Simulation summary

With GGA-PBE, we obtain for YFeCu in Imma (-1% biaxial strain in the (001) plane) a net moment of 0.41 μB per atom.
With GGA-PBEsol, we obtain for SbGa2P3 in I-4m2 a density of 4.266 g/cm³, a mean distance to the nearest neighbour of 2.418 Å, a lattice constant a of 3.890 Å, a lattice constant c of 18.23 Å and a mean distance from the Sb site to its 4 nearest neighbours of 2.703 Å.
Calculations on Ni3Ag2CuSn2 in Pm ((010) in-plane biaxial strain of +1.5%) with r2SCAN meta-GGA yield a volume of 15.0 Å³ per atom.
Calculations on WMoS2Se2 in P3m1 with GGA-PBEsol yield a calculated band gap of 0.68 eV. In the lab, WMoS2Se2 (alloy, P63/mmc) shows an optical gap of 1.74 eV (nanostructure, UV-Vis absorbance).